Calculated properties

Formula, Space group, Theory, Result, expt.
tetragonal MnNi₅Ga₄, P4/mmm, mBEEF, total magnetic moment per atom 0.47 Bohr magnetons per atom, -
hexagonal MgMoN₂, P6₃/mmc, MACE-MPA-0 (machine-learned potential), atomic volume 10.1 Å³ per atom, "volume 9.68 Å³/atom (298 K, diffraction)"